Simulation summary

r²SCAN+U run on CrGaFeO4 (space group Imma) finished: maximum magnetic moment on an individual atom = 3.34 μ_B, spontaneous magnetization = 0.00 T, energy by which FM order is favored over the best competing order = -27 meV per magnetic atom
r²SCAN+rVV10 run on W7MnSe15Br (space group Cm) (remark: the magnetic order is undecided) finished: maximum magnetic moment on an individual atom = 2.92 μ_B, spontaneous magnetization = 0.05 T, energy by which FM order is favored over the best competing order = 0.0 meV per magnetic atom
DFT-r2SCAN run on PdCo3 (space group P63/mmc) finished: maximum magnetic moment on an individual atom = 2.05 μ_B, spontaneous magnetization = 1.46 T, magnitude of the spin polarization at the Fermi level = 38 %, energy by which FM order is favored over the best competing order = 95 meV per magnetic atom
DFT-r2SCAN run on neodymium iridate (space group P21) (remark: 4f moments left out; the magnetic order is undecided) finished: maximum magnetic moment on an individual atom = 0.57 μ_B, spontaneous magnetization = 0.17 T, magnitude of the spin polarization at the Fermi level = 95 %, energy by which FM order is favored over the best competing order = 1 meV per magnetic atom [experiment: Nd2Ir2O7 (pyrochlore, Fd-3m): ordered moment = 2.4 μB (powder, for Nd, neutron scattering)]
DFT-r2SCAN run on Zr35TaReAl17C18 (space group P3m1) (remark: the magnetic order is undecided) finished: maximum magnetic moment on an individual atom = 0.16 μ_B, magnitude of the spin polarization at the Fermi level = 1 %
DFT-r2SCAN run on Gd4BaSi3O13 (space group P63) (remark: the magnetic order is undecided) finished: maximum magnetic moment on an individual atom = 6.87 μ_B, spontaneous magnetization = 0.00 T, energy by which FM order is favored over the best competing order = 0.0 meV per magnetic atom
DFT-r2SCAN run on Al6Co3KSi2 (space group P4mm) finished: maximum magnetic moment on an individual atom = 0.61 μ_B, spontaneous magnetization = 0.00 T, magnitude of the spin polarization at the Fermi level = 0.00 %, energy by which FM order is favored over the best competing order = -8 meV per magnetic atom
DFT-HSE06 run on Bi12Ta3ReO28 (space group P1) (remark: the magnetic order is undecided) finished: maximum magnetic moment on an individual atom = 0.79 μ_B, spontaneous magnetization = 0.04 T
r²SCAN+U run on MnLi2O2 (space group Ibca) finished: maximum magnetic moment on an individual atom = 3.87 μ_B, spontaneous magnetization = 0.00 T, energy by which FM order is favored over the best competing order = -173 meV per magnetic atom
DFT-r2SCAN run on Ti3MnSb2 (space group P4/nmm) finished: maximum magnetic moment on an individual atom = 4.02 μ_B, spontaneous magnetization = 0.00 T, magnitude of the spin polarization at the Fermi level = 0.00 %, energy by which FM order is favored over the best competing order = -34 meV per magnetic atom
DFT-r2SCAN run on Bi2NiFeMn3 (space group Ima2) finished: maximum magnetic moment on an individual atom = 3.82 μ_B, spontaneous magnetization = 1.34 T, magnitude of the spin polarization at the Fermi level = 23 %, energy by which FM order is favored over the best competing order = 42 meV per magnetic atom
DFT-r2SCAN run on Cu7Si6O18 (space group R3) (remark: the magnetic order is undecided) finished: maximum magnetic moment on an individual atom = 0.61 μ_B, spontaneous magnetization = 0.12 T, magnitude of the spin polarization at the Fermi level = 100 %, energy by which FM order is favored over the best competing order = 1 meV per magnetic atom
DFT-r2SCAN run on CoSn2 (space group I4/mcm) finished: maximum magnetic moment on an individual atom = 0.59 μ_B, spontaneous magnetization = 0.00 T, magnitude of the spin polarization at the Fermi level = 0.00 %, energy by which FM order is favored over the best competing order = -18 meV per magnetic atom
r²SCAN+U run on FeMgO2 (space group Pmmn) finished: maximum magnetic moment on an individual atom = 3.45 μ_B, spontaneous magnetization = 0.00 T, energy by which FM order is favored over the best competing order = -12 meV per magnetic atom
r²SCAN+U+rVV10 run on nickel(II) perrhenate (space group P-3m1) (remark: the magnetic order is undecided) finished: maximum magnetic moment on an individual atom = 1.73 μ_B, spontaneous magnetization = 0.14 T, energy by which FM order is favored over the best competing order = 0.0 meV per magnetic atom
DFT-r2SCAN run on Ce2Sr2O5 (space group Cmcm) (remark: the magnetic order is undecided) finished: maximum magnetic moment on an individual atom = 0.91 μ_B, spontaneous magnetization = 0.15 T, energy by which FM order is favored over the best competing order = 0.0 meV per magnetic atom
r²SCAN+U run on WCuYO6 (space group Pna21) finished: maximum magnetic moment on an individual atom = 1.01 μ_B, spontaneous magnetization = 0.00 T, energy by which FM order is favored over the best competing order = -17 meV per magnetic atom
DFT-r2SCAN run on Tc2Ti15Ca15O48 (space group P1) finished: maximum magnetic moment on an individual atom = 2.26 μ_B
DFT-r2SCAN run on La2BC (space group P42/m) (remark: the magnetic order is undecided) finished: maximum magnetic moment on an individual atom = 0.01 μ_B, spontaneous magnetization = 0.02 T, magnitude of the spin polarization at the Fermi level = 15 %
DFT-r2SCAN run on TiAlO3 (space group R-3) finished: maximum magnetic moment on an individual atom = 0.64 μ_B, spontaneous magnetization = 0.00 T, energy by which FM order is favored over the best competing order = -6 meV per magnetic atom
r²SCAN+U run on VZnMg6O8 (space group P4/mmm) finished: maximum magnetic moment on an individual atom = 2.21 μ_B, spontaneous magnetization = 0.00 T, energy by which FM order is favored over the best competing order = -60 meV per magnetic atom
DFT-r2SCAN run on Ag11AlTcO4(PO4)3 (space group P1) finished: maximum magnetic moment on an individual atom = 2.06 μ_B, spontaneous magnetization = 0.00 T, energy by which FM order is favored over the best competing order = -1 meV per magnetic atom
DFT-r2SCAN run on Pt7Ni3Co5 (space group Cmmm) finished: maximum magnetic moment on an individual atom = 2.23 μ_B, spontaneous magnetization = 0.93 T, magnitude of the spin polarization at the Fermi level = 62 %, energy by which FM order is favored over the best competing order = 37 meV per magnetic atom
r²SCAN+rVV10 run on NaTa3N4 (space group P63/mmc) (remark: the magnetic order is undecided) finished: maximum magnetic moment on an individual atom = 0.13 μ_B, spontaneous magnetization = 0.00 T, magnitude of the spin polarization at the Fermi level = 0.00 %, energy by which FM order is favored over the best competing order = -1.1 meV per magnetic atom